First-principles data

PET-OMAD-S (machine-learned potential) run on Ga₂B₂N₃As (space group P3m1) (remark: doubtful: it includes the strain energy of another functional's geometry) finished: formation enthalpy = -0.24 eV/atom
PBEsol run on Co₂FeSi (space group P4/mmm) finished: formation enthalpy = -0.36 eV/atom [lab value: Co2FeSi (Fm-3m): formation enthalpy -154 kJ/mol (powder, 298 K, high-temperature direct synthesis calorimetry)]
SG4 run on Cs3Na3As2 (space group P3m1) finished: formation enthalpy = -0.26 eV/atom
r²SCAN run on FeCaSrBaS₆ (space group P4₂/mmc) (remark: doubtful: it includes the strain energy of another functional's geometry) finished: formation enthalpy = -1.28 eV/atom
MS-PBEl run on In₄N₂PAs (space group P3m1) finished: formation enthalpy = 0.19 eV/atom
r²SCAN run on Sn₆PdCu (space group R-3) finished: formation enthalpy = 0.02 eV/atom
PBEsol run on In3TiSn2O6 (space group C2/m), C2/m order with 56% unlike pairs finished: formation enthalpy = -1.41 eV/atom
AM05 run on SnIn₄Ca₅ (space group P4/mmm) (remark: doubtful: it includes the strain energy of another functional's geometry) finished: formation enthalpy = -0.50 eV/atom
WC run on ordered Hg₀.₂Zn₀.₄Cd₀.₄S₀.₂Te₀.₈ (space group P1), ordering with P1 symmetry, 50% of pairs unlike (remark: doubtful: it includes the strain energy of another functional's geometry) finished: formation enthalpy = -0.32 eV/atom
WC run on Ta3Nb2Ru3 (space group Cmmm) (remark: doubtful: it includes the strain energy of another functional's geometry) finished: formation enthalpy = -0.26 eV/atom
SevenNet-0 (machine-learned potential) run on Ni₃Pt₃FeMn (space group C2/m) finished: formation enthalpy = -0.17 eV/atom
vdW-DF2 run on PbFe₂Si (space group P4/mmm) (remark: doubtful: it includes the strain energy of another functional's geometry) finished: formation enthalpy = 0.59 eV/atom
OFR2 run on C₃H₆O (space group P2₁/c) (remark: doubtful: it includes the strain energy of another functional's geometry) finished: formation enthalpy = -0.28 eV/atom
rev-vdW-DF2 run on Sn₈GaTlZn₆Ba₄ (space group I-42m) (remark: doubtful: it includes the strain energy of another functional's geometry) finished: formation enthalpy = -0.38 eV/atom
rSCAN run on GaCr₃ (space group Pm-3n) (remark: doubtful: it includes the strain energy of another functional's geometry) finished: formation enthalpy = 0.14 eV/atom [lab value: formation enthalpy -47.1 kJ/mol, or -0.122 eV per atom (give or take 0.019, by high-temperature direct synthesis calorimetry)]
r²SCAN run on NiRhSr₂Si₂ (space group P-4m2) finished: formation enthalpy = -0.65 eV/atom
MACE-MPA-0 (machine-learned potential) run on InCo₃Y₃ (space group Cmcm) finished: formation enthalpy = -0.27 eV/atom
r²SCAN run on Mo₂WTaS₈ (space group Cm) (remark: doubtful: it includes the strain energy of another functional's geometry) finished: formation enthalpy = -1.01 eV/atom
HSE06 run on MnFe2Ga (space group P4/mmm) (remark: doubtful) finished: formation enthalpy = -0.07 eV/atom
r2SCAN+D3(BJ) run on Zr2Pt3S5Se5 (space group P3m1) finished: formation enthalpy = -0.99 eV/atom
TM run on NiRhLa₂B₂N₂ (space group P-4m2) finished: formation enthalpy = -1.09 eV/atom
HSE06 run on AgAu2In (space group Cmc21) finished: formation enthalpy = -0.09 eV/atom
PBEsol run on PdPt₆Fe (space group P4/mmm) finished: formation enthalpy = -0.13 eV/atom
SevenNet-l3i5 (machine-learned potential) run on ordered Cu₂ZnSi₀.₅Ge₀.₅S₄ (space group Amm2) finished: formation enthalpy = -0.51 eV/atom
PBEsol run on Cr5Ga2C3 (space group R-3m) finished: formation enthalpy = -0.16 eV/atom
MACE-MPA-0 (machine-learned potential) run on Pb3Si (space group Pmma) finished: formation enthalpy = 0.36 eV/atom
PBEsol run on Hg₆S₂SeTe₃ (space group Pmmm) finished: formation enthalpy = -0.03 eV/atom
r²SCAN run on ordered Hg₀.₂Zn₀.₈S₀.₂Se₀.₈ (space group I-4m2) finished: formation enthalpy = -0.73 eV/atom
r2SCAN+rVV10 run on PbHg2Zn2Se5 (space group R3m) finished: formation enthalpy = -0.45 eV/atom
r²SCAN run on Mn2HgS2Te (space group Imm2) (remark: not the ground state; doubtful: it includes the strain energy of another functional's geometry) finished: formation enthalpy = -0.65 eV/atom
PET-OMAD-S (machine-learned potential) run on SnLi₂MgS₄ (space group P-42m) finished: formation enthalpy = -1.05 eV/atom
r²SCAN run on SnAlAg₆Mg₈ (space group I4/mmm) finished: formation enthalpy = -0.15 eV/atom